Simulation summary

PtSi3P2 [P1] by HSE06 hybrid DFT → computed min. direct gap 1.71 eV
hexagonal BaTiO3 [P63/mmc], no spin by r²SCAN+rVV10 → computed min. direct gap 2.24 eV [experimental value: BaTiO3 (P4mm): smallest direct gap = 3.05 eV (298 K, optical absorption)]
NaCu3TiSe4 [P-43m] by HSE06 hybrid DFT → computed min. direct gap 2.79 eV
BaW2TeO9 [P21] by HSE06 hybrid DFT → computed min. direct gap 4.76 eV, bandgap calculated with spin–orbit coupling (SOC) 4.55 eV
Cu2NiMnO6 [R3] by r²SCAN+U → computed min. direct gap 1.04 eV
LaLuBi2O6 [R3] by HSE06 hybrid DFT → computed min. direct gap 4.33 eV
PaSbO4 [I41/amd] by HSE06 hybrid DFT → computed min. direct gap 2.98 eV
Sr3As10P4 [P21/c] by HSE06 hybrid DFT → computed min. direct gap 1.90 eV
CsNaTe [P4/nmm] by HSE06 hybrid DFT → computed min. direct gap 2.99 eV, bandgap calculated with spin–orbit coupling (SOC) 2.62 eV
KBeB3N4 [Pmma] by r2SCAN meta-GGA → computed min. direct gap 3.04 eV
calcium pyrovanadate (Ca2V2O7) [C2/m] by r2SCAN meta-GGA → computed min. direct gap 3.73 eV [experimental value: Ca2V2O7 (P-1): band gap = 2.67 eV (powder, UV-visible absorption edge)]
In7Zr2Se6Cl9 [P-6] by HSE06+D3 → computed min. direct gap 2.36 eV, ρ 4.24 g/cc, decomposition energy ΔE_d (compound minus competing phases) 37 meV per atom
Cs2MnGeCl6 [Amm2] by HSE06+D3 → computed min. direct gap 2.81 eV, ρ 3.61 g/cc
wurtzite-stannite CZGeS by HSE06 hybrid DFT → computed min. direct gap 1.82 eV [experimental value: smallest direct gap = 2.38 eV (300 K, electrolyte electroreflectance)]
RbPSe2 [Imm2] by HSE06 hybrid DFT → computed min. direct gap 2.20 eV, ρ 2.62 g/cc, decomposition energy ΔE_d (compound minus competing phases) 206 meV per atom
ZnSb2O6 [P-31m] by HSE06 hybrid DFT → computed min. direct gap 3.75 eV, ρ 6.39 g/cc, decomposition energy ΔE_d (compound minus competing phases) 68 meV per atom [experimental value: ZnSb2O6 (tetragonal, C4 type, P42/mnm): density = 6.75 g/cm³; ZnSb2O6 (tri-rutile, P42/mnm): band gap = 3.38 eV (single crystal, optical absorption)]
CaTiOF4 [P21/c] by r2SCAN meta-GGA → computed min. direct gap 4.37 eV
silver tungsten oxide (Ag2WO4) [P31m] by HSE06 hybrid DFT → computed min. direct gap 3.58 eV [experimental value: Ag2WO4 (Fd-3m): band gap = 3.21 eV (powder, diffuse reflectance)]
NaInCl2 [P4/mmm] by HSE06 hybrid DFT → computed min. direct gap 1.59 eV
SnGeF4 [P2/c] by optB86b-vdW → computed min. direct gap 3.62 eV
Na2(NO2)(NO3) [C2] by HSE06 hybrid DFT → computed min. direct gap 4.69 eV
KInBr4 [Ama2] by r²SCAN+rVV10 → computed min. direct gap 3.51 eV
CsHf(OH)5 [P-1] by HSE06 hybrid DFT → computed min. direct gap 6.51 eV, bandgap calculated with spin–orbit coupling (SOC) 6.43 eV
bertrandite Be4Si2O7(OH)2 by HSE06 hybrid DFT → computed min. direct gap 8.13 eV